crystal  space group  system  method  remark  result  observed
trigonal AuBiS$_2$  No. 156  -  MACE-MPA-0 (machine-learned potential)  -  ΔH$_f$ 0.00 eV per atom  -
orthorhombic BiSb$_3$Se$_2$Te$_4$  No. 44  -  r2SCAN  -  ΔH$_f$ 0.02 eV per atom  -
ZnSnO3  C2/m  -  rigid-ion Morse (force field)  -  average volume per atom 12.7 Å3/atom  -
tetragonal CuAl$_4$  No. 139  -  PBEsol  -  out-of-plane (c-axis) ρλ product 8.196 10⁻¹⁶ Ω m²  -
cadmium sulfite  #11  -  PBEsol  -  average of the 9 shortest interatomic distances from the Cd site 2.564 Å  -
tetragonal CaCo$_2$Ge$_2$  No. 139  -  SevenNet-0 (machine-learned potential)  -  average volume per atom 16.5 Å3/atom  -
rhombohedral W$_2$Si$_3$C$_5$  No. 160  [0001] axis strained uniaxially by -2%  PET-OMAD-S (machine-learned potential)  -  total energy per atom referenced to zero strain 5.922 meV/atom; applied uniaxial stress (σ > 0 for tension) -8.428 GPa  -
monoclinic ordered PtGe$_{0.125}$Si$_{0.875}$  No. 6  (001)-plane biaxial strain: +2.4%  LAK  -  density of states within about 0.4 eV of the Fermi energy 0.253 states/eV per atom  -
Na2HgO2  I4/mmm  +2.4% biaxial strain in the (001) plane  PW91  -  electron effective mass m* 0.56 m₀  -
MgMnSc4Se8  F-43m  -  PET-OMat-S (machine-learned potential)  -  lowest ω$_{opt}$(Γ) (< 0 if imaginary) 63.24 1/cm  -
NiAl  R-3m  +1.6% uniaxial strain along [1-100], other dimensions held  PBE  -  density of states within about 0.2 eV of the Fermi energy 0.398 states/eV per atom; average electron speed at the Fermi level 6.347 10⁵ m/s  -
hexagonal MgBi  No. 187  (0001)-plane biaxial strain: -1%  RPBE  -  calculated band gap 0.00 eV  -
orthorhombic ZrNbCrN$_3$  No. 44  (001)-plane biaxial strain: -2.25%  PET-OMat-S (machine-learned potential)  -  average volume per atom 10.5 Å3/atom  -
WC-type niobium(III) nitride  -  -  LDA  -  average volume per atom 10.5 Å3/atom  volume 10.44 Å³/atom (diffraction)
beta-disodium disulfide  -  (0001)-plane biaxial strain: +1%  PBEsol  -  lowest ω$_{opt}$(Γ) (< 0 if imaginary) 66.03 1/cm  -
trigonal GaAl$_2$  No. 164  (0001)-plane biaxial strain: +2.4%  LDA  doubtful  total energy per atom referenced to zero strain 3.710 meV/atom  -